DFT results

* Ac<sub>2</sub>AgPO<sub>2</sub> (P6<sub>3</sub>/mmc, hexagonal): DFT (r2SCAN) compression modulus 96 GPa
* CsNbTeO6 (Imma): DFT (PBEsol) compression modulus 119 GPa
* Ba16CrV7F48 (P-1): r2SCAN+U compression modulus 40 GPa
* Zr<sub>5</sub>Cd<sub>4</sub>SnB<sub>8</sub> (R3m, rhombohedral): DFT (r2SCAN) compression modulus 131 GPa
* Ti3AlC4 (Pm-3m): DFT (r2SCAN) compression modulus 246 GPa
* AlN (Pbca): DFT (r2SCAN) compression modulus 197 GPa; vs measured: AlN (P63mc): bulk modulus = 200 GPa (polycrystal, ultrasonic)
* KScO<sub>2</sub> (Pna2<sub>1</sub>, orthorhombic): DFT (r2SCAN) compression modulus 52 GPa
* Ta<sub>4</sub>ReC<sub>4</sub> (I4/m, tetragonal): DFT (r2SCAN) compression modulus 305 GPa
* DyPaO<sub>4</sub> (I4<sub>1</sub>/a, tetragonal): DFT (r2SCAN) compression modulus 208 GPa
* Ti<sub>3</sub>CN (P3m1, trigonal): DFT (r2SCAN) compression modulus 187 GPa
* Sr2CoMnSi2O10 (P21/c): DFT (r2SCAN) compression modulus 135 GPa
* InAlO<sub>3</sub> (Pnma, orthorhombic): DFT (r2SCAN) compression modulus 220 GPa
* Fe<sub>3</sub>Ni<sub>4</sub>Al<sub>8</sub> (Pm-3m, cubic): DFT (r2SCAN) compression modulus 143 GPa
* ScMn<sub>2</sub>Fe<sub>4</sub>Sn<sub>6</sub> (Cmmm, orthorhombic): DFT (r2SCAN) compression modulus 98 GPa
* Ni<sub>4</sub>GaSi<sub>7</sub> (P-43m, cubic): DFT (r2SCAN) compression modulus 160 GPa
* Rb<sub>2</sub>AgVSe<sub>4</sub> (Fddd, orthorhombic): r2SCAN+rVV10 compression modulus 20 GPa
* KSc<sub>2</sub>OTe<sub>2</sub> (P4/mmm, tetragonal): DFT (r2SCAN) compression modulus 42 GPa
* Ti5Re3Cd2 (P4mm): r2SCAN+rVV10 compression modulus 149 GPa
* LiPrCo<sub>26</sub>Ni<sub>14</sub>Al<sub>4</sub>B<sub>12</sub> (R3m, rhombohedral): DFT (r2SCAN) compression modulus 210 GPa
* CaGd<sub>3</sub>Tb<sub>4</sub>N<sub>8</sub> (R-3m, rhombohedral): DFT (r2SCAN) compression modulus 152 GPa
* AgCu<sub>2</sub>VTe<sub>4</sub> (P-42m, tetragonal): r2SCAN+rVV10 compression modulus 31 GPa
* Li6SrHf2Zr2N8 (R-3m): DFT (r2SCAN) compression modulus 149 GPa
* ordered Hg<sub>0.4</sub>Cd<sub>0.6</sub>Se<sub>0.6</sub>S<sub>0.4</sub> (C222, orthorhombic): r2SCAN+rVV10 compression modulus 57 GPa
* LiLaYTiO<sub>5</sub>Cl (P4/nmm, tetragonal): r2SCAN+rVV10 compression modulus 103 GPa